Calculated properties

Crystal & Space group & System & Functional & Calculated band-gap energy [eV] & measured \\
\hline
cubic PbHfSe$_3$ & Pm$\bar{3}$m & - & MS2 & 0.21 & - \\
MnZn2 & Pmn21 & - & GGA-PBEsol & 0.00 & - \\
cubic Cs$_2$AgBiCl$_6$ & - & - & MS-B86bl & 2.07 & optical gap = 2.61 eV (UV-vis absorption) \\
trigonal PbHg$_2$S$_3$ & P3m1 & - & HSE & 1.27 & - \\
tetragonal Li$_3$VO$_4$ & I4/mmm & - & r²SCAN & 0.36 & Li3VO4 (Pmn21): optical gap = 3.87 eV (single crystal, UV-visible transmission edge) \\
NiAs-type PtSn & - & +1.5% biaxial strain in the (11-20) plane & r²SCAN & 0.00 & unstrained PtSn (B8_1, P63/mmc): band gap = 0 eV (a metal, no gap) \\
rhombohedral WRu$_2$Co & R$\bar{3}$m & on the lattice of WMo2Co & GGA-PBEsol & 0.00 & - \\
A15 Ti$_3$Ir & - & +1% uniaxial strain along [001] & HSEsol & 0.00 & unstrained Ti3Ir (Pm-3n): band gap = 0 eV (a metal, no gap) \\
trigonal Ru$_2$NiCu$_5$ & P3m1 & - & HSE & 0.00 & - \\
monoclinic C$_{16}$H$_6$N$_4$O$_4$ & P2$_1$ & at 4.5 GPa & HSE06+D3(BJ) & 1.77 & - \\
tetragonal Rb$_2$CaMgSb$_2$ & P$\bar{4}$m2 & - & LDA & 1.25 & - \\
ZnInGaSe3Te & P1 & P1 order with 67% unlike pairs & r²SCANh & 1.94 & - \\
La2Au3Al4Ge & P-4m2 & -2% uniaxial strain along [100] & r²SCAN-L & 0.00 & - \\
monoclinic Sn$_3$PbO$_8$ & Pm & -2% biaxial strain in the (001) plane & CAM-B3LYP & 4.78 & - \\
beta-Mg$_2$Si & - & +2.4% uniaxial strain along [111] & HSE06@PBE & 0.53 & unstrained Mg2Si (Fm-3m): band gap = 0.71 eV (polycrystal) \\
tetragonal Mn$_4$Si$_7$ & P$\bar{4}$c2 & +0.8% uniaxial strain along [001] & HSE & 1.46 & unstrained Mn4Si7 (P-4c2): band gap = 0.6 eV (from intrinsic conduction above 500 C, compositions MnSi1.73 to MnSi1.75) \\